Ni3Te2 (P21/m): calculated and measured properties

### Volume
| source | value | notes |
|---|---|---|
| experiment | 17.41 Å³/atom | diffraction |
| revPBE | 17.87 Å³/atom | calculated |
| DFT-PBEsol | 16.64 Å³/atom | calculated |
| MACE-MPA-0 (machine-learned potential) | 17.49 Å³/atom | calculated |
| DFT-PBE | 17.72 Å³/atom | calculated |
| SevenNet-l3i5 (machine-learned potential) | 17.49 Å³/atom | calculated |
| r2SCAN+rVV10 | 16.98 Å³/atom | calculated |
| PET-MAD-S 1.6 (machine-learned potential) | 17.24 Å³/atom | calculated |
| DFT-r2SCAN | 17.33 Å³/atom | calculated |